Computed values

r²SCAN predicts that ReSSe (space group #119) has a computed widest gap near the Fermi level of 0.587 eV and a computed gap between filled and empty levels of 0.587 eV. In experiments on ReSSe (alloy, P-1), the optical gap is 1.39 eV (exciton peak in optical absorption).
B3LYP predicts that Ge incorporated on the vanadium sublattice (Ge_V) in TaVO₅ (tantalum vanadium oxide) (space group #129) (site fraction 1/4) (remark: doubtful: the moment doesn't fit the electron count, so bands are partly filled on this k-mesh) has a computed widest gap near the Fermi level of 2.988 eV, a computed gap between filled and empty levels of 0.000 eV, a net spin moment of the cell of 0.750 μB and a largest spin moment on one atom of 0.058 μB.
r2SCAN+rVV10 predicts that I incorporated on the Se sublattice (ISe) (site 5 of 5) in Hf₃Pt₂Se₁₀ (hafnium platinum selenide) (space group #12) (3.33% I-doped) has a computed widest gap near the Fermi level of 0.268 eV and a computed gap between filled and empty levels of 0.000 eV.
HSE06 gives ScAuO₃ (scandium gold oxide) (space group #65) a computed widest gap near the Fermi level of 2.199 eV and a computed gap between filled and empty levels of 2.199 eV.
HSE06 predicts that Cl incorporated on the O sublattice (ClO) in KCdCO₃F (space group #188) (site fraction 1/18) has a computed widest gap near the Fermi level of 4.189 eV and a computed gap between filled and empty levels of 0.000 eV. In the lab, undoped KCdCO3F (P-6m2) shows an optical gap of 5.46 eV (powder, UV-vis diffuse reflectance).
r2SCAN+rVV10 predicts that a neutral Ar interstitial in BeZnTe2 (space group P-4m2) (32-atom cell) has a computed widest gap near the Fermi level of 1.827 eV and a computed gap between filled and empty levels of 1.827 eV.
DD-r2SCANH predicts that Cl incorporated on the O sublattice (ClO) in Sn₂CN₂O (space group #56) (site fraction 1/8) has a computed widest gap near the Fermi level of 1.526 eV, a computed gap between filled and empty levels of 1.526 eV, a net spin moment of the cell of 1 μB and a largest spin moment on one atom of 0.073 μB.
HSE06 predicts that InGaAlP₃ (indium gallium aluminum phosphide) (space group #1) has a computed widest gap near the Fermi level of 2.075 eV and a computed gap between filled and empty levels of 2.075 eV.
HSE06 gives HfTi₃Ni₄Si₄ (hafnium titanium nickel silicide) (space group #215) a computed widest gap near the Fermi level of 0.991 eV and a computed gap between filled and empty levels of 0.991 eV.
HSE06 gives Cs2PoCl2Br4 (space group I4/mmm) a computed widest gap near the Fermi level of 3.580 eV and a computed gap between filled and empty levels of 3.580 eV.
r2SCAN+D3(BJ)-ATM predicts that a neutral Xe interstitial in MgHfO3 (space group R-3) (70-atom cell) (remark: doubtful: the cell isn't fully relaxed) has a computed widest gap near the Fermi level of 4.259 eV and a computed gap between filled and empty levels of 4.259 eV.
HISS predicts that neutral interstitial Zn (Znᵢ) in ordered Mg₀.₇₅Zn₀.₂₅O (space group #12) (32-atom host supercell) has a computed widest gap near the Fermi level of 3.542 eV and a computed gap between filled and empty levels of 1.848 eV.
HSE06 gives Sb₄O₅Br₂ (space group #14) a computed widest gap near the Fermi level of 3.324 eV and a computed gap between filled and empty levels of 3.324 eV. As measured, Sb4O5Br2 (P21/c) has a band gap of 3.4 eV (powder, UV-vis absorption edge).
HSE06 predicts that Zr incorporated on the Nb sublattice (ZrNb) in NbOBrI₂ (space group #12) (site fraction 1/6) has a computed widest gap near the Fermi level of 1.294 eV and a computed gap between filled and empty levels of 0.000 eV.
PBEsol+D3 predicts that a neutral vacant O site (VO) (site 3 of 3) in γ-dipotassium carbonate (24-atom host supercell) has a computed widest gap near the Fermi level of 2.769 eV and a computed gap between filled and empty levels of 2.769 eV.
r2SCAN+D3(BJ)-ATM predicts that Lu substituting for Sc (site 1 of 2) in cubic Sc2O3 (space group Ia-3) (1 in 16) has a computed widest gap near the Fermi level of 4.363 eV and a computed gap between filled and empty levels of 4.363 eV. Experiment gives undoped Sc2O3 (Ia-3) a band gap of 6.0 eV (approximate).